Computed values

With SevenNet-0+D3(BJ) (machine-learned potential), we obtain for monoclinic FI2KSn (space group P2_1/m) (remark: doubtful: it relaxed to a cell whose proportions differ from the given one's by over 8%) a volume of 31.9 Å3/atom.

With r²SCAN, we obtain for tetragonal N4UW (space group P4/mmm) a volume of 10.9 Å3/atom.

With PET-OMAD-S (machine-learned potential), we obtain for scheelite-type CaMoO4 a volume of 12.8 Å3/atom. When it is measured, the volume is 12.99 Å³/atom (298 K, diffraction).

Calculations on tetragonal As4BeCdPb2 (space group I-42m) with TPSS yield a volume of 27.1 Å3/atom.